Calculated properties

- Pb4Cd2Se5Te (P-3m1): PET-OMat-S (machine-learned potential) Hill-averaged shear modulus GH 19.52 GPa, VRH Young's modulus 51.46 GPa, elastic stiffness constant C11 70.09 GPa, elastic stiffness constant C12 35.02 GPa, elastic stiffness constant C13 36.41 GPa, elastic stiffness constant C33 68.93 GPa
- Ga4NP2As (P3m1), on the lattice of Al4NP2As: HSE density of states within about 0.2 eV of the Fermi energy 0.026 states/eV per atom
- CsSbF4 (C2): PET-MAD-S 1.6 (machine-learned potential) atomic volume 22 Å³/atom; vs expt.: CsSbF4 (Pbam): volume = 20.03 Å³/atom (diffraction)
- ZrGd₃O (P-4m2, tetragonal): HSE net spin moment 0.0 μ_B/atom
- NbZrBa₂O₆ (P4/mmm, tetragonal): SevenNet-l3i5 (machine-learned potential) atomic volume 15 Å³/atom
- C₆N₆O₃ (P2₁, monoclinic), under biaxial strain of +0.75% in the (001) plane: r2SCAN+rVV10 computed Eg 2.9 eV
- TlKMg₂Cs₂Te₄ (Cm, monoclinic), shear strain of +3% between the [100] and [010] directions: HSE computed minimum direct energy gap 2.542 eV, harmonic mean of the directional hole effective masses 0.740 m0, strain energy 1.388 meV per atom, shear stress σs 0.346 GPa
- wurtzite ZnS (P6₃mc, hexagonal): QSGW computed Eg 4.4 eV; vs expt.: band gap = 3.91 eV (2H, 2 K, gap at Gamma)
- chalcopyrite GaCuTe₂, under uniaxial strain of +1.5% in the [100] direction: PET-OMat-S (machine-learned potential) atomic volume 28 Å³/atom
- CoLa₃O (Pm-3m, cubic): GGA-PBEsol net spin moment 0.3 μ_B/atom
- RhTaTi₂ (Ama2, orthorhombic): GGA-PBEsol atomic volume 16 Å³/atom
- SnS₂, freestanding sheet: r²SCAN ionization potential (IP) 7.1 eV
- CuPdSc₂ (Fm-3m, cubic): PET-OMAD-S (machine-learned potential) ΔEf -0.6 eV per atom
- Ni2CoPb (F-43m): GGA-PBEsol ΔEf 0.3 eV per atom
- ZnMg₂CdS₄ (P3m1, trigonal), P3m1 site ordering, fraction of unlike pairs = 10%: BLYP (remark: doubtful: it includes the strain energy of another functional's geometry) relative energy taking the P3m1 atomic ordering with 20% unlike-species pairs as zero 0.755 meV per atom
- TaC (P-62m, hexagonal), with the lattice vectors of TaN: GGA-PBEsol density of states within about 0.2 eV of the Fermi energy 0.662 states/eV per atom